Simulation summary

- Zn2InPN4 (space group Pmn2_1, orthorhombic), cadmium-on-indium substitution (Cd_In), on 1 of 4 sublattice sites: r²SCAN calculated maximum bandgap in the neighbourhood of the Fermi energy 1.918 eV, calculated HOMO-LUMO gap 0.000 eV
- Cd3Zn2S2Se3 (space group Cm), I substituting for Se (next to 1 Cd and 3 Zn), 1 in 9: HSE06 calculated maximum bandgap in the neighbourhood of the Fermi energy 1.451 eV, calculated HOMO-LUMO gap 0.000 eV
- Sn3Ge9Si2 (space group P1, triclinic), neutral silicon-on-tin antisite (Si_Sn) (site 1 of 3), supercell size: 28 atoms: HSEsol calculated maximum bandgap in the neighbourhood of the Fermi energy 0.335 eV, calculated HOMO-LUMO gap 0.335 eV
- RbSc5Te8 (space group C2/m), neutral Te vacancy (site 2 of 4), 28-atom cell: HSE06 (remark: doubtful: the moment doesn't fit the electron count, so bands are partly filled on this k-mesh) calculated maximum bandgap in the neighbourhood of the Fermi energy 0.971 eV, calculated HOMO-LUMO gap 0.000 eV, total magnetic moment per cell 1 Bohr magnetons, largest local magnetic moment (spin contribution) 0.128 Bohr magnetons
- strontium zinc oxide (SrZnO2) (space group R-3m, rhombohedral): PBEsol calculated maximum bandgap in the neighbourhood of the Fermi energy 2.365 eV, calculated HOMO-LUMO gap 2.365 eV [lab value: SrZnO2 (Pnma): band gap = 3.95 eV (nanostructure, optical absorption edge)]
- lithium orthoantimonate (Li3SbO4) (space group P2/c, monoclinic): HSE06 calculated maximum bandgap in the neighbourhood of the Fermi energy 4.932 eV, calculated HOMO-LUMO gap 4.932 eV
- niobium molybdenum selenide NbMo2Se6, neutral selenium vacancy (V_Se) (next to 1 Mo and 2 Nb) in a sheet, supercell size: 27 atoms: HSE06+SOC calculated maximum bandgap in the neighbourhood of the Fermi energy 0.699 eV, total magnetic moment per cell 0.997 Bohr magnetons, largest local magnetic moment (spin contribution) 0.329 Bohr magnetons, maximum magnitude of the site-projected orbital moment 0.093 Bohr magnetons
- Ge2Si (space group Cm), Ga substituting for Si (site 2 of 4), 6.25% Ga: r²SCAN+rVV10 calculated maximum bandgap in the neighbourhood of the Fermi energy 0.398 eV, calculated HOMO-LUMO gap 0.000 eV
- silver gold sulfide Ag3AuS2 (space group C2/c, monoclinic): MN15-L calculated maximum bandgap in the neighbourhood of the Fermi energy 1.343 eV, calculated HOMO-LUMO gap 1.343 eV
- Fr2MoOCl5 (space group I4mm, tetragonal): r²SCAN calculated maximum bandgap in the neighbourhood of the Fermi energy 1.517 eV, calculated HOMO-LUMO gap 1.517 eV
- Al4P3As (space group Amm2): HSE06 calculated maximum bandgap in the neighbourhood of the Fermi energy 2.067 eV, calculated HOMO-LUMO gap 2.067 eV
- CdSn5O6 (space group P1): rVV10 calculated maximum bandgap in the neighbourhood of the Fermi energy 0.398 eV, calculated HOMO-LUMO gap 0.398 eV
- strontium silver telluride SrAg2Te2 (space group I4/mmm, tetragonal): HISS+SOC calculated maximum bandgap in the neighbourhood of the Fermi energy 1.512 eV, calculated HOMO-LUMO gap 1.512 eV
- ordered Cd0.875Zn0.125Se0.625Te0.375 (space group Pm, monoclinic), phosphorus-on-selenium substitution (P_Se) (site 2 of 5), on 1 of 10 sublattice sites: HSE06 (remark: doubtful) calculated maximum bandgap in the neighbourhood of the Fermi energy 1.157 eV, total magnetic moment per cell 0.000 Bohr magnetons, largest local magnetic moment (spin contribution) 0.000 Bohr magnetons
- gadolinium tantalate (GdTaO4) (space group P2/c, monoclinic), ruthenium-on-tantalum substitution (Ru_Ta), on 1 of 4 sublattice sites: HSE06 (remark: doubtful) calculated maximum bandgap in the neighbourhood of the Fermi energy 2.527 eV
- TlSn2Br5 (space group Fmmm): HSE06 calculated maximum bandgap in the neighbourhood of the Fermi energy 3.085 eV, calculated HOMO-LUMO gap 3.085 eV